We ran PBE on gamma-Mg2SiO4 (+3.6% shear deformation between [001] and [110]) (remark: without LO-TO splitting) and found that its highest Γ-point phonon frequency is 796 cm-1. As measured, unstrained Mg2SiO4 (Fd-3m) has a highest zone-centre phonon of 834 cm⁻¹ (Raman).

We ran rev-vdW-DF2 on rock-salt HfN (Fm-3m) (remark: without LO-TO splitting) and found that its highest Γ-point phonon frequency is 502 cm-1.

We ran PET-OMat-S (machine-learned potential) on PbHf2SiO8 (Imm2) (remark: without LO-TO splitting) and found that its highest Γ-point phonon frequency is 788 cm-1.

We ran r2SCAN on Ta2NbN3 (R32) (-0.8% biaxial strain in the (10-10) plane) (remark: without LO-TO splitting) and found that its highest Γ-point phonon frequency is 600 cm-1.

When cubic perovskite CsCaCl3 is calculated with MACE-MPA-0 (machine-learned potential) (remark: without LO-TO splitting), the highest Γ-point phonon frequency is 228 cm-1.

When MgCdTe2 (P3m1) is calculated with PBEsol (remark: without LO-TO splitting), the highest Γ-point phonon frequency is 245 cm-1.

We ran LDA on galena (PbS) (remark: without LO-TO splitting) and found that its highest Γ-point phonon frequency is 67 cm-1. When it is measured, the highest zone-centre phonon is 65 cm⁻¹ (at 300 K).

When La2O2S (P-3m1) (on the lattice of Ho2O2S) is calculated with PBEsol (remark: without LO-TO splitting), the highest Γ-point phonon frequency is 476 cm-1.

We ran LDA on a free-standing 2D crystal of ZrTiSe4 (remark: without LO-TO splitting) and found that its highest Γ-point phonon frequency is 290 cm-1.

When CdPbSSe (P3m1) is calculated with PET-OMAD-S+D3(BJ) (machine-learned potential) (remark: without LO-TO splitting), the highest Γ-point phonon frequency is 274 cm-1.

When stibiocolumbite (SbNbO4) ((001) plane strained biaxially by -1%) is calculated with r2SCAN (remark: without LO-TO splitting), the highest Γ-point phonon frequency is 901 cm-1.

When TiAl2NbCo8 (P3m1) is calculated with SevenNet-l3i5 (machine-learned potential) (remark: without LO-TO splitting), the highest Γ-point phonon frequency is 357 cm-1.

When InGaPAs (R3m) ((0001) plane strained biaxially by -0.5%) is calculated with PBE (remark: without LO-TO splitting), the highest Γ-point phonon frequency is 326 cm-1.

We ran PET-OMat-S (machine-learned potential) on half-Heusler YNiBi (remark: without LO-TO splitting) and found that its highest Γ-point phonon frequency is 174 cm-1.

When Sc5Y2N7 (R-3m) is calculated with PET-MAD-S 1.6 (machine-learned potential) (remark: without LO-TO splitting), the highest Γ-point phonon frequency is 637 cm-1.

We ran PET-OMat-S (machine-learned potential) on Zr2PdPtGeSi (Pmm2) (remark: without LO-TO splitting) and found that its highest Γ-point phonon frequency is 281 cm-1.

When 4H-ZnSe (P63mc) (+1.2% biaxial strain in the (0001) plane) is calculated with PBEsol (remark: without LO-TO splitting), the highest Γ-point phonon frequency is 234 cm-1. In experiments on unstrained ZnSe (zincblende, F-43m), the highest zone-centre phonon is 207 cm⁻¹ (Raman scattering).

We ran r2SCAN on Mg3ZnSe4 (Cmmm) (remark: without LO-TO splitting) and found that its highest Γ-point phonon frequency is 321 cm-1.

When PtMn3 (Pm-3m) is calculated with PBE (remark: not the ground state; without LO-TO splitting), the highest Γ-point phonon frequency is 229 cm-1.

When GeSSe (P3m1) (lattice parameters set to SnSSe values) is calculated with PBE+D3(BJ) (remark: without LO-TO splitting), the highest Γ-point phonon frequency is 308 cm-1.

We ran PBE on Ca2ZrTiO6 (P4/mmm) (remark: without LO-TO splitting) and found that its highest Γ-point phonon frequency is 792 cm-1.

We ran GFN1-xTB (tight binding) on W3VS8 (Pmm2) (remark: without LO-TO splitting) and found that its highest Γ-point phonon frequency is 450 cm-1.

We ran SevenNet-0+D3(BJ) (machine-learned potential) on Cu2O (Pn-3m) ((111) plane strained biaxially by +2.4%) (remark: without LO-TO splitting) and found that its highest Γ-point phonon frequency is 633 cm-1. Experiment gives unstrained Cu2O (Pn-3m) a highest zone-centre phonon of 79 meV (Γ4- (Γ15-) mode).

We ran PET-OMAD-S (machine-learned potential) on Ag2PbSnTe4 (I-4) (remark: without LO-TO splitting) and found that its highest Γ-point phonon frequency is 166 cm-1.